{"formula": "Cd₂BiCl (cadmium bismuth chloride)", "sg": "R3m", "xc": "PBE+D3(BJ)", "density [g/cm³]": 5.690, "mean distance to the nearest neighbour [Å]": 2.829, "lattice constant a [Å]": 4.866, "mean distance from the Bi site to its 4 nearest neighbours [Å]": 2.812}
{"formula": "K4SnO4", "sg": "P-1", "case": "-0.5% biaxial strain in the (001) plane", "xc": "MACE-MPA-0 (machine-learned potential)", "volume [Å³ per atom]": 21.1, "experiment": "unstrained K4SnO4 (P-1): volume 19.83 Å³/atom (diffraction)"}